First-principles data

With HSE06, we obtain for tetragonal Sc3PTe2 (I4/mmm, No. 139) (remark: without LO-TO splitting) a highest phonon wavenumber at q = 0 (without LO–TO splitting) of 418 cm^-1.
With r2SCAN, we obtain for rhombohedral tetraaluminium tricarbide (R-3m, No. 166) (under biaxial strain of -1% in the (10-10) plane) (remark: without LO-TO splitting) a highest phonon wavenumber at q = 0 (without LO–TO splitting) of 912 cm^-1. As measured, unstrained Al4C3 (R-3m) has a highest zone-centre phonon of 864.4 cm⁻¹ (powder, Raman).
With PBEsol, we obtain for rhombohedral ordered Cd0.4Zn0.6Se (R3m, No. 160) (remark: without LO-TO splitting) a highest phonon wavenumber at q = 0 (without LO–TO splitting) of 233 cm^-1.
With r2SCAN, we obtain for orthorhombic Ti2BN (Cmcm, No. 63) ([100]–[010] shear strain: +2.25%) (remark: without LO-TO splitting) a highest phonon wavenumber at q = 0 (without LO–TO splitting) of 808 cm^-1.
Calculations on trigonal ordered Ga0.5In0.5As0.5Sb0.5 (P3m1, No. 156) ((11-20) biaxial strain, ε∥ = +1.5%, ε⊥ = 0) with PBEsol (remark: without LO-TO splitting) yield a highest phonon wavenumber at q = 0 (without LO–TO splitting) of 239 cm^-1.
Calculations on Mg3HgS3Te (Pmm2) with SevenNet-0 (machine-learned potential) (remark: without LO-TO splitting) yield a highest phonon wavenumber at q = 0 (without LO–TO splitting) of 326 cm^-1.
With PET-OMAD-S (machine-learned potential), we obtain for cubic aluminium monotelluride (Fm-3m, No. 225) (remark: without LO-TO splitting) a highest phonon wavenumber at q = 0 (without LO–TO splitting) of 160 cm^-1.
With PBEsol, we obtain for orthorhombic ordered InAs0.25Sb0.75 (Pmm2, No. 25) ((001) biaxial strain, ε∥ = +2%, ε⊥ = 0) (remark: without LO-TO splitting) a highest phonon wavenumber at q = 0 (without LO–TO splitting) of 190 cm^-1.
Calculations on GaTaO4 (F-43m) with r²SCAN+D3(BJ)-ATM (remark: without LO-TO splitting) yield a highest phonon wavenumber at q = 0 (without LO–TO splitting) of 1062 cm^-1.
Calculations on hexagonal SrHOI (P63mc, No. 186) ((0001) biaxial strain, ε∥ = -3%, ε⊥ = 0) with r2SCAN (remark: without LO-TO splitting) yield a highest phonon wavenumber at q = 0 (without LO–TO splitting) of 3716 cm^-1.
With PBEsol, we obtain for ZrPtSn (F-43m) (-1.5% uniaxial strain along [001]) (remark: without LO-TO splitting) a highest phonon wavenumber at q = 0 (without LO–TO splitting) of 201 cm^-1.
Calculations on monoclinic Zn3SSeTe (Cm, No. 8) with r2SCAN (remark: without LO-TO splitting) yield a highest phonon wavenumber at q = 0 (without LO–TO splitting) of 300 cm^-1.